Calculated properties

Al4TeSe2S (P3m1, no. 156); PBE+D3(BJ); volume 25.1 Å³/atom
ZrSiO4 (P-4m2, no. 115); DFT (r2SCAN); volume 10.3 Å³/atom [measured: ZrSiO4 (I41/amd): volume = 10.97 Å³/atom (diffraction)]
SrBa2Si6 (P-3m1, no. 164), biaxially strained by -1.5% in the (10-10) plane; DFT (PBEsol); lattice constant c 15.21 Å; density 4.159 g/cm³; mean distance to the nearest neighbour 2.664 Å; shortest distance from Sr to its first shell of neighbours 3.123 Å; longest distance from Sr to its first shell of neighbours 3.137 Å; strain normal to the (10-10) plane 1.047 %
CoAl2 (P-3m1), at 2 GPa; MACE-MPA-0 (machine-learned potential); lowest optical phonon at the zone centre (negative if imaginary) 164.9 cm⁻¹
AlB2N3 (Cmc21, no. 36), biaxially strained by -1.6% in the (010) plane; DFT (r2SCAN); calculated smallest direct gap 4.920 eV
SnZrSr2O6 (P4/m, no. 83), biaxially strained by +1% in the (110) plane; HSE06@PBE; calculated band gap 5.04 eV
InAlTe3 (P63/mmc), at 2 GPa; PET-OMat-S (machine-learned potential); volume 31.0 Å³/atom
Ti (P6/mmm); DFT (PBE); density of states within about 0.2 eV of the Fermi level 0.942 states/eV per atom; mean Fermi velocity 2.356 10⁵ m/s; shear modulus (Hill average) 64.06 GPa; Young's modulus (Hill average) 162.8 GPa; elastic constant C11 207.7 GPa; elastic constant C12 87.10 GPa [measured: shear modulus = 60 GPa (polycrystal, resonant ultrasound), Young's modulus = 152 GPa (polycrystal, resonant ultrasound), C11 = 178.9 GPa (300 K, measured polycrystal stiffness), C12 = 90.2 GPa (300 K, measured polycrystal stiffness)]
MgBaTe4 (P21/c, no. 14); LAK; formation energy -0.89 eV/atom
TiSiO4 (I-4, no. 82), biaxially strained by +0.5% in the (110) plane; PET-OMat-S (machine-learned potential); energy relative to the unstrained cell 0.281 meV/atom; mean in-plane stress, positive in tension 0.431 GPa
MnPbCl6 (Pmma, no. 51); DFT (r2SCAN); magnetic moment 0.49 μB/atom
Sn2Ge2SSe3 (R-3m), +2.4% biaxial strain in the (0001) plane; DFT (PBE); volume 25.4 Å³/atom
BiSb (Fm-3m, no. 225); DFT (PBEsol) (remark: doubtful); density of states within about 0.2 eV of the Fermi level 0.235 states/eV per atom; mean Fermi velocity 6.744 10⁵ m/s
AuAgSe (Pmmm), at 15 GPa; DFT (PBEsol); volume 19.9 Å³/atom
AgAsO2 (P4mm, no. 99), fixed AgSbO2 cell; PBE+D3(BJ); mean Fermi velocity 2.349 10⁵ m/s
CuPt-ordered Ga2PAs (R3m), +0.75% biaxial strain in the (11-20) plane; GFN1-xTB (tight binding) (remark: without LO-TO splitting); highest zone-center phonon 296 cm-1
Co5Li5B2 (F-43m, no. 216); DFT (PBE); magnetic moment 0.44 μB/atom
zinc blende InAs (F-43m, no. 216); revTPSS; Vickers hardness (empirical estimate) 3.757 GPa; longitudinal speed of sound in a polycrystal 3.971 km/s; transverse speed of sound in a polycrystal 2.127 km/s; elastic Debye temperature 231.1 K [measured: Knoop hardness = 4.22 GPa, longitudinal speed of sound = 4.2 km/s, transverse speed of sound = 2.35 km/s, Debye temperature = 251 K (zincblende, 0 K, from elastic constants)]
Al2Mo (Fm-3m, no. 225); PET-OMat-S (machine-learned potential) (remark: without LO-TO splitting); highest zone-center phonon 264 cm-1
portlandite (CaH2O2), +1.5% biaxial strain in (0001), no Poisson relaxation; PBE+D3(BJ); static dielectric constant 9.3
rock salt ZnO (Fm-3m, no. 225), biaxially strained by -2% in the (110) plane; DFT (PBE); density 6.761 g/cm³; mean distance to the nearest neighbour 2.126 Å; shortest distance from Zn to its first shell of neighbours 2.126 Å; longest distance from Zn to its first shell of neighbours 2.169 Å; strain normal to the (110) plane 1.951 % [measured: unstrained ZnO (rock salt, Fm-3m): density = 6.91 g/cm³]
Mg4ReN4 (P-43m); DFT-LDA; magnetic moment 0.01 μB/atom
cubic elpasolite VKRb2F6, -3.6% [111] uniaxial strain; DFT (PBE); magnetic moment 0.20 μB/atom
InF3 (Pm-3m, no. 221); DFT (PBE) (remark: doubtful); lowest optical phonon at the zone centre (negative if imaginary) 82.32 cm⁻¹